{"compound": "ZnCa₂O₂Cl₂", "space_group": "I4/mmm, No. 139", "system": "at 5 gigapascals", "method": "DFT-PBEsol", "computed VBM–CBM gap [eV]": 1.83}
{"compound": "SnPb₂SeTe₂", "space_group": "Imm2, No. 44", "system": "ε_biax = +1.6% in the (010) plane", "method": "DFT (r2SCAN)", "cell volume per atom [Å³/atom]": 33.4}
{"compound": "Ru₃CoSi₈", "space_group": "R3̄m, No. 166", "method": "PET-OMat-S (machine-learned potential)", "C44 [GPa]": 60.39, "νH": 0.395, "vL (polycrystal) [km s⁻¹]": 6.232, "transverse acoustic velocity vT in polycrystalline form [km s⁻¹]": 2.594, "Debye temperature (elastic) [K]": 357.0}
{"compound": "Ni₂TaHf₂Si₃", "space_group": "Cm, No. 8", "method": "SevenNet-0 (machine-learned potential)", "remark": "without LO-TO splitting", "highest Γ-point phonon frequency [cm-1]": 421}
{"compound": "Cd₃SrO₄", "space_group": "R3̄m, No. 166", "system": "in the SrCa₃O₄ lattice", "method": "DFT-PBEsol", "computed Eg (direct) [eV]": 0.423}
{"compound": "AlMgNi₆C₂", "space_group": "P4/mmm, No. 123", "system": "ε_biax = +1.5% in the (001) plane", "method": "PET-OMAD-S (machine-learned potential)", "E_strain [meV/atom]": 5.655, "average in-plane stress (tensile positive) [GPa]": 5.534}
{"compound": "Zr₂SnCGe₂", "space_group": "I4̄m2, No. 119", "method": "RPBE", "cell volume per atom [Å³/atom]": 24.9}
{"compound": "ordered Cd₀.₅Hg₀.₅Te", "space_group": "P4̄m2, No. 115", "system": "-2% uniaxial strain parallel to [100]", "method": "Stillinger-Weber (force field)", "cell volume per atom [Å³/atom]": 33.6}
{"compound": "ordered TiS₀.₅Se₁.₅", "system": "2D sheet", "method": "MS2", "work function Φ [eV]": 5.37}
{"compound": "Sr₃SSe₂", "space_group": "P6̄m2, No. 187", "method": "PET-OMat-S+D3(BJ) (machine-learned potential)", "lowest optical-branch frequency at the BZ center (negative for an imaginary mode) [cm-1]": 37.25}
{"compound": "WTeSe", "system": "2D sheet", "method": "SCAN", "computed Eg (direct) [eV]": 1.478}
{"compound": "cubic GaN", "system": "at 4 gigapascals", "method": "GFN1-xTB (tight binding)", "Hill-averaged shear modulus GH [GPa]": 55.95, "modulus of elasticity (Hill average) [GPa]": 144.5, "C11 [GPa]": 165.1, "C12 [GPa]": 90.56, "C44 [GPa]": 73.49, "lab value": "GaN (F-43m): Young's modulus = 293 GPa (film, Berkovich nanoindentation), C12 = 149 GPa (film, 515 nm, 295 K, surface Brillouin scattering), C44 = 157.7 GPa (film, 515 nm, 295 K, surface Brillouin scattering); GaN (F-43m) at ambient pressure: C11 = 285 GPa (4.7 K, picosecond acoustics); GaN (wurtzite, P63mc) at ambient pressure: shear modulus = 121 GPa (single crystal, indentation)"}
{"compound": "CoFeB₂", "space_group": "P2₁/m, No. 11", "method": "DFT-PBEsol", "net magnetization [μ_B/atom]": 0.00}
{"compound": "InScY₂N₄", "space_group": "C2/m, No. 12", "system": "-1.2% uniaxial strain parallel to [001]", "method": "DFT-PBEsol", "remark": "without LO-TO splitting", "highest Γ-point phonon frequency [cm-1]": 574}
{"compound": "Ba2NF", "space_group": "P-3m1", "method": "DFT (LDA)", "electron effective mass [m_e]": 0.61}
{"compound": "InNaCs₂Cl₆", "space_group": "Fm3̄m, No. 225", "system": "ε_biax = -0.8% in the (001) plane", "method": "HSE06@PBE", "computed VBM–CBM gap [eV]": 4.57, "lab value": "unstrained InNaCs2Cl6 (Fm-3m): optical gap = 4.9 eV (powder, UV-vis absorption)"}
{"compound": "Mo₂WNbGe₈", "space_group": "Pmmm, No. 47", "method": "AM05", "DOS within ~0.4 eV of EF [states/eV per atom]": 0.295}
{"compound": "Sc2GaN3", "space_group": "I4/mmm", "method": "DFT (r2SCAN)", "computed VBM–CBM gap [eV]": 0.82}
{"compound": "Ti₂ZrHfSe₈", "space_group": "C222, No. 21", "method": "SevenNet-l3i5+D3(BJ) (machine-learned potential)", "remark": "doubtful: it relaxed to a cell whose proportions differ from the given one's by over 8%", "cell volume per atom [Å³/atom]": 22.3}
{"compound": "AlH3", "space_group": "R-3c", "system": "-2.25% biaxial strain in the (10-10) plane, other dimensions held", "method": "DFT-PBEsol", "remark": "without LO-TO splitting", "highest Γ-point phonon frequency [cm-1]": 1962}
{"compound": "Sc₂LuLaO₆", "space_group": "P3̄m1, No. 164", "system": "ε_biax = +0.5% in the (0001) plane", "method": "DFT-PBE", "harmonic mean of the directional hole effective masses [m_e]": 1.924, "E_strain [meV/atom]": 0.414, "average in-plane stress (tensile positive) [GPa]": 1.116}
{"compound": "GeSiO4", "space_group": "C2", "system": "C2 order with 38% unlike pairs", "method": "HSE06@PBE", "computed VBM–CBM gap [eV]": 5.79}
{"compound": "Al₄PAs₂Sb", "space_group": "Pm, No. 6", "system": "+2.4% uniaxial strain parallel to [001]", "method": "DFT-PBEsol", "remark": "doubtful", "harmonic mean of the directional hole effective masses [m_e]": 0.378}
{"compound": "Ba2LaNbO6", "space_group": "C2/m", "method": "AM05", "electron effective mass [m_e]": 0.75}